Calculated properties

Within rVV10, ordered ZrS₁.₂₅Se₀.₇₅ [Pm, no. 6] is found to have a cell volume per atom of 24.3 Å³/atom.

In experiments on unstrained ZrO2 (P21/c), the volume is 11.74 Å³/atom (diffraction). Within GGA-PBEsol, monoclinic ZrO2 [P21/c] (-1.2% uniaxial strain along [010]) is found to have a cell volume per atom of 11.6 Å³/atom.

rock-salt MgSe [Fm-3m] (-2% biaxial strain in the (001) plane) was studied in WC, where its cell volume per atom equals 19.7 Å³/atom.

Within HSE06, WVZr [P4/nmm, no. 129] is found to have a cell volume per atom of 17.1 Å³/atom.

HgZn4SeTe4 [Cm] (+0.75% biaxial strain in the (001) plane) was studied in GGA-PBEsol, where its cell volume per atom equals 28.0 Å³/atom.

Within LDA, AlPdPtMg [F4̄3m, no. 216] is found to have a cell volume per atom of 14.3 Å³/atom.

InMgTlI₂Br₄ [C2, no. 5] was studied in PET-OMAD-S+D3(BJ) (machine-learned potential), where its cell volume per atom equals 32.7 Å³/atom.

ordered Mg₀.₅Cd₀.₂₅Zn₀.₂₅S [Cm, no. 8] was studied in SevenNet-0 (machine-learned potential), where its cell volume per atom equals 23.1 Å³/atom.

TiPdPtAu [I-4m2] was studied in r²SCAN, where its cell volume per atom equals 15.5 Å³/atom.

alpha-N [Pa3̄, no. 205] (P = 2 GPa) was studied in vdW-DF3-opt1, where its cell volume per atom equals 15.9 Å³/atom.

PNbO₄ [I4₁/a, no. 88] was studied in r2SCAN+rVV10, where its cell volume per atom equals 9.6 Å³/atom.

Within HSE06, Hg₂CuBS₄ [I4̄, no. 82] is found to have a cell volume per atom of 19.3 Å³/atom.

Ag3Sc2Au2Zn [P-4m2] was studied in GGA-PBEsol, where its cell volume per atom equals 17.2 Å³/atom.

Within PBEsol0, Cu₂BeGeTe₂Se₂ [C2, no. 5] is found to have a cell volume per atom of 22.2 Å³/atom.

IrRuCu2Al4 [P3m1] was studied in SOGGA, where its cell volume per atom equals 14.3 Å³/atom.

Within BEEF-vdW, YCuZn [Cmcm] is found to have a cell volume per atom of 19.3 Å³/atom.